Calculated properties

Ti2WNbC4 (P4mm) was studied in r²SCAN, where its density equals 8.335 g/cm³, its mean distance to the nearest neighbour equals 2.132 Å, its lattice constant a equals 3.100 Å, its lattice constant c equals 8.718 Å and its mean distance from the W site to its 6 nearest neighbours equals 2.189 Å.

Within r²SCAN, orthorhombic Zr2VSi2Ge (Cmmm, #65) is found to have a density of 6.036 g/cm³, a mean distance to the nearest neighbour of 2.622 Å, a lattice constant a of 3.959 Å, a lattice constant b of 4.640 Å, a lattice constant c of 10.85 Å and a mean distance from the Zr site to its 12 nearest neighbours of 2.970 Å.

tetragonal ordered LiMgAs0.5P0.5 (P-4m2, #115) ((2,2) superlattice) was studied in r²SCAN, where its density equals 2.504 g/cm³, its mean distance to the nearest neighbour equals 2.621 Å, its lattice constant a equals 4.290 Å, its lattice constant c equals 12.14 Å, its mean distance from As to its 8 nearest neighbours equals 2.645 Å and its mean distance from P to its 8 nearest neighbours equals 2.610 Å.

As measured, YTiSi (P4/nmm) has a = 4.029 Å (powder X-ray diffraction). Within r²SCAN, tetragonal YTiSi (P4/nmm, #129) is found to have a density of 4.430 g/cm³, a mean distance to the nearest neighbour of 2.789 Å, a lattice constant a of 4.043 Å, a lattice constant c of 7.560 Å and a mean distance from the Ti site to its 4 nearest neighbours of 2.697 Å.

Within r2SCAN+D3(BJ), monoclinic PoTeSe4 (C2, #5) is found to have a density of 6.215 g/cm³, a mean distance to the nearest neighbour of 2.510 Å, a lattice constant a of 10.78 Å, a lattice constant b of 8.279 Å, a lattice constant c of 7.818 Å and a β of the conventional cell of 92.01 °.

Ti4MgC2P (P-6m2) was studied in r²SCAN, where its density equals 3.982 g/cm³, its mean distance to the nearest neighbour equals 2.305 Å, its lattice constant a equals 3.139 Å, its lattice constant c equals 13.23 Å and its mean distance from the Mg site to its 12 nearest neighbours equals 3.158 Å.

monoclinic ordered Ra2SrSe2.5S0.5 (C2/m, #12) was studied in PBEsol, where its density equals 5.955 g/cm³, its mean distance to the nearest neighbour equals 3.184 Å, its lattice constant a equals 8.029 Å, its lattice constant b equals 13.89 Å, its lattice constant c equals 8.028 Å and its β of the conventional cell equals 110.2 °.

In the lab, NbAs2 (monoclinic, C2/m) shows a density of 7.41 g/cm³. Within PBEsol, hexagonal NbAs2 (P6_422, #181) is found to have a density of 8.194 g/cm³, a mean distance to the nearest neighbour of 2.771 Å, a lattice constant a of 4.872 Å, a lattice constant c of 7.178 Å and a mean distance from the Nb site to its 10 nearest neighbours of 2.800 Å.